With r²SCAN+U, we obtain for O$_5$Ti$_2$Tl$_2$ (C2/c, no. 15) an E$_{form}$ of -2.4 eV atom⁻¹.
Experiment gives GaSe (P63/mmc) a volume of 24.13 Å³/atom (diffraction). Calculations on GaSe (Pnnm) with PBE yield an average volume per atom of 27 Å³ per atom.
Experimentally, Sr2CaWO6 (double perovskite, P21/c) has a band gap of 3.51 eV (powder, optical gap quoted from earlier work). Calculations on Sr2CaWO6 (I4/m) with HSE06 yield a computed E$_g$ (direct) of 4.62 eV.
With r2SCAN, we obtain for MnCuGe (Pnma) an incompressibility of 99 GPa.